r²SCAN predicts that Ba3MgTe4 (P-42_1c) has a volume of 38 Å³/atom.

r2SCANh predicts that LiGaS2 (Pca21) has a calculated band gap of 4.3 eV. Experiment gives LiGaS2 (Pna21) a band gap of 4.15 eV.

r²SCAN gives CuAuGe (Pmm2) a formation energy of 0.1 eV/atom.

r²SCAN gives ZnAl2Se4 (zinc aluminum selenide) (P-42c) a volume of 28 Å³/atom. When ZnAl2Se4 (I-4) is measured, the volume is 23.58 Å³/atom (diffraction).

r2SCAN+rVV10 gives Ga3CrTe6 (C2/m) (remark: the magnetic order is undecided) a largest atomic moment of 3.17 μB, a magnetisation of 0.12 T and a lead of parallel spins over the best other order of 0.0 meV per magnetic atom.

r2SCAN+DMFT at 600 K with J = 0.85 eV and a fixed double counting, paramagnetic gives Nb2MnPd (I4/mmm) (j: 0.85, double counting: fixed, bands: r2scan, kelvin: 600) a paramagnet's gap by DMFT of 0.0 eV, a paramagnet's largest lasting local moment along one axis by DMFT of 1.50 μB and a largest instantaneous local moment along one axis by DMFT of 2.53 μB.

r2SCAN+rVV10 predicts that Bi2CuInO6 (C2/m) has a largest atomic moment of 0.95 μB, a magnetisation of 0.00 T and a lead of parallel spins over the best other order of -128 meV per magnetic atom.

r2SCAN+rVV10 gives HfO(C2O4) (Pnma) a density of 5.93 g/cm³, an energy above competing phases of 86 meV/atom and a cohesive energy of 6.69 eV/atom.

HSE06 gives Sr3VSb3 (C2/m) a formation energy of -0.9 eV/atom.

r²SCAN predicts that the (101) surface of Pb2Ta2O7 (lead pyrotantalate) (Ima2) has a surface energy of 0.9 J/m2.

r²SCAN predicts that WC (tungsten carbide) (Fm-3m) has a bulk modulus of 385 GPa. In the lab, WC (P-6m2) shows a bulk modulus of 397 GPa (powder, synchrotron XRD in a diamond anvil cell).

r²SCAN predicts that Sc3FeRu4 (P4/mmm) has a bulk modulus of 164 GPa.

r²SCAN predicts that Nb5Ru4B (I4/mmm) has a density of 9.54 g/cm³, an energy above competing phases of 105 meV/atom, a cohesive energy of 6.67 eV/atom and a states at Fermi level of 0.57 per eV per atom.

r2SCAN+U predicts that Lu3Cu8O16 (P-4) has a volume of 11 Å³/atom.

r²SCAN predicts that HfW4C5(10-10) surface (P6_3/mmc) has a work function of 4.7 eV.

r²SCAN gives Ta3Mo4C3 (I4/mmm) (no spin) a formation energy of -0.4 eV/atom.